Calculated properties

* cubic perovskite CaRuO$_{3}$: DFT-LDA (remark: doubtful: it includes the strain energy of another functional's geometry) heat of formation -2.23 eV/atom
* α-Ti: EAM (force field) V/N 17.7 Å³ per atom; vs measured: volume 17.64 Å³/atom (diffraction)
* ordered Mg$_{0.5}$Cd$_{0.25}$Zn$_{0.25}$S (space group P3m1), on the lattice of Mg2CdZnSe4: DFT (PBEsol) calculated band gap E$_{g}$ 1.51 eV
* ordered Cd$_{0.5}$Hg$_{0.5}$S$_{0.5}$Te$_{0.5}$ (space group R3m), at 0.5 GPa: PBEsol+D3 wavenumber of the lowest-lying optical phonon at the Brillouin zone centre (negative if imaginary) 15.05 1/cm
* MgCd$_{2}$Zn$_{3}$O$_{6}$ (space group Cm), -1.5% uniaxial strain along [001]: DFT (PBEsol) V/N 13.2 Å³ per atom
* Li$_{5}$TaO$_{5}$ (space group C2/m): optB88-vdW (remark: doubtful) CBM effective mass 0.99 m₀
* TiV$_{3}$O$_{8}$ (space group P2/m): r2SCAN meta-GGA heat of formation -2.82 eV/atom
* ScBN$_{2}$ (space group Cmm2): optB88-vdW DOS within ~0.2 eV of E$_{F}$ 0.218 states/eV per atom, mean Fermi velocity ⟨v$_{F}$⟩ 3.148 10⁵ m/s